DFT results

crystal & symmetry & system & method & remark & result & expt. \\
\hline
RuSbS & P21/c & - & DFT (r2SCAN) & - & density 7.634 g/cm³; mean distance to the nearest neighbour 2.413 Å; lattice constant a 6.217 Å; lattice constant b 6.157 Å; lattice constant c 6.230 Å; β of the conventional cell 111.6 ° & density = 7.76 g/cm³ (arsenopyrite type, 298 K, X-ray density) \\
AsBi2PTi4 & P2/m, no. 10 & - & DFT (r2SCAN) & - & density 7.559 g/cm³; mean distance to the nearest neighbour 2.564 Å; lattice constant a 6.498 Å; lattice constant b 3.708 Å; lattice constant c 6.867 Å; β of the conventional cell 108.3 ° & - \\
InTaO4 (indium tantalate) & Cmmm, no. 65 & +4.5% [010]/[100] shear strain & PET-OMat-S (machine-learned potential) & - & energy relative to the unstrained cell 2.463 meV/atom; shear stress 1.399 GPa & - \\
Al3Nb2W & R-3m, no. 166 & - & DFT (r2SCAN) & - & resistivity times mean free path, ρλ (along c) 12.27 10⁻¹⁶ Ω m² & - \\
BeOsPb & I4mm, no. 107 & - & PET-OMat-S (machine-learned potential) & - & elastic constant C44 58.88 GPa; Poisson's ratio (Hill average) 0.234; longitudinal speed of sound in a polycrystal 3.766 km/s; transverse speed of sound in a polycrystal 2.220 km/s; elastic Debye temperature 289.1 K & - \\
AlGaIn2Se6 & P1, no. 1 & - & DFT (r2SCAN) & - & volume 27.7 Å³/atom & - \\
AlAsN2Ti4 & P-6m2, no. 187 & - & DFT (PBEsol) & without LO-TO splitting & top optical phonon 587 cm-1 & - \\
hexagonal lanthanum oxide & - & biaxial ε_∥ = +2.4%, (10-10) plane & DD-r²SCANH & - & theoretical band gap 5.96 eV & unstrained La2O3 (P-3m1): band gap = 6.0 eV (indirect, approximate) \\
Cl & Cmce & at 8 GPa & optB86b-vdW & - & theoretical band gap 1.92 eV & - \\
TiPtS2Se2 & P3m1 & -3% uniaxial strain along [1-100], other dimensions held & r²SCAN+D3(BJ) & - & mean distance to the nearest neighbour 2.425 Å; shortest distance from Se to its first shell of neighbours 2.458 Å; longest distance from Se to its first shell of neighbours 2.574 Å & - \\
stannite-type CZTS & - & +2.25% axial strain in the [100] direction & DFT (LDA) & - & lowest optical phonon at the zone centre (negative if imaginary) 73.01 cm⁻¹ & - \\
AlCa2LaN & P4/mmm, no. 123 & - & PET-MAD-S 1.6 (machine-learned potential) & - & elastic constant C44 44.67 GPa; Poisson's ratio (Hill average) 0.222; longitudinal speed of sound in a polycrystal 5.597 km/s; transverse speed of sound in a polycrystal 3.346 km/s; elastic Debye temperature 380.0 K & - \\
AlSb (aluminum antimonide) & F-43m, no. 216 & biaxial ε_∥ = -1.2%, (001) plane & DFT (r2SCAN) & - & energy relative to the unstrained cell 2.399 meV/atom; mean in-plane stress, positive in tension -1.102 GPa & - \\
Sc2AlN3 & I4/mmm & at 1.5 GPa & PET-MAD-S 1.6+D3(BJ) (machine-learned potential) & without LO-TO splitting & top optical phonon 747 cm-1 & - \\
AuSbSe2 & R-3m, no. 166 & - & LAK & - & energy of formation 0.01 eV/atom & - \\
Al2As3Ga2P & R3m, no. 160 & - & B1WC & - & theoretical band gap 2.13 eV & - \\
Zr2Ti3VO2 & Imm2 & -1.2% uniaxial strain along [010] & DFT (PBEsol) & - & theoretical band gap 0.00 eV & - \\
TaTe4 (tantalum tetratelluride) & P4/mcc, no. 124 & +3.38% [110]/[001] shear strain & DFT (PBEsol) & without LO-TO splitting & top optical phonon 182 cm-1 & - \\
perovskite strontium ferrate(IV) & - & biaxial ε_∥ = +3%, (110) plane & DFT (PBEsol) & - & net moment 0.69 μB/atom & unstrained SrFeO3 (Pm-3m): saturation moment per atom = 0.7 μB (in a saturating field, 4 K, pulsed-field magnetization along [111]) \\
alpha-NaFeO2-type HfN2Sr & - & biaxial ε_∥ = -1%, (0001) plane & SCAN & - & theoretical smallest direct gap 1.147 eV & - \\
Bi2O8SbV & I-4, no. 82 & - & DFT (LDA) & doubtful: the cell and its end members may not have kept one structure & energy of mixing from BiVO4 and BiSbO4 in the I41/a structure 17.62 meV/atom & - \\
AuCuRb2Se2 & C2/m, no. 12 & - & DFT (r2SCAN) & without LO-TO splitting & top optical phonon 309 cm-1 & - \\
Cr3SiW2 & Amm2, no. 38 & - & AM05 & doubtful: it includes the strain energy of another functional's geometry & energy of formation -0.06 eV/atom & - \\
CHfSV & P-6m2, no. 187 & - & DFT (PBEsol) & - & phonon-limited resistivity at 300 K 48.6 μΩ cm & - \\
Pd2CuZn6 & P-62m & - & hybrid DFT (HSE06) & doubtful: it includes the strain energy of another functional's geometry & energy of formation -0.33 eV/atom & - \\
Nb3Zr5 & P4/mmm, no. 123 & - & PBEsol+DMFT & - & largest lasting moment of a d shell in the paramagnet 0.294 μB; largest instantaneous moment of a d shell 1.806 μB; mass enhancement of the quasiparticles 1.089 & - \\
kotulskite (palladium monotelluride) & P63/mmc, no. 194 & biaxial ε_∥ = -0.5%, (0001) plane & WC & - & theoretical band gap 0.00 eV & unstrained PdTe (P63/mmc): band gap = 0 eV (a metal, no gap) \\
Al5B3Zr4 & P-6m2, no. 187 & - & hybrid DFT (HSE06) & - & energy of formation -0.45 eV/atom & - \\
AgCuZr2 & P4mm, no. 99 & - & r²SCAN+SOC & - & theoretical band gap 0.00 eV & - \\
BeMg2P2 & P3m1, no. 156 & - & PET-OMAD-S (machine-learned potential) & without LO-TO splitting & top optical phonon 518 cm-1 & - \\
Mg2NiPd & P4/mmm, no. 123 & - & HISS & doubtful & mean Fermi velocity 7.982 10⁵ m/s & - \\
Hf2TaN3 & Immm & - & HSE03+SOC & - & volume 11.2 Å³/atom & - \\